First-principles data

Formula & Space group & System & Method & Remark & Result & experimental value \\
\hline
Rb & Im-3m, No. 229 & under biaxial strain of +0.8% in the (001) plane & r2SCAN & doubtful: the k-mesh, or the interpolation on it, may be too coarse & volume 95.0 Å³ per atom & unstrained Rb (Im-3m): volume 88.23 Å³/atom (77 K, diffraction) \\
Ca2PI & R-3m, No. 166 & under biaxial strain of -1.6% in the (11-20) plane & HSE06@PBE & - & calculated smallest direct gap 2.663 eV & - \\
zinc-blende ZnS & - & - & r2SCAN & - & calculated band gap 2.72 eV & band gap 3.84 eV (β, zincblende) \\
ordered Si0.5Ge0.25Sn0.25 & Pmm2, No. 25 & under biaxial strain of +0.75% in the (001) plane & PBEsol & - & lattice constant a 4.082 Å; lattice constant b 4.105 Å; lattice constant c 5.745 Å; density 4.270 g/cm³; mean distance to the nearest neighbour 2.454 Å; shortest distance from Ge to its first shell of neighbours 2.439 Å & - \\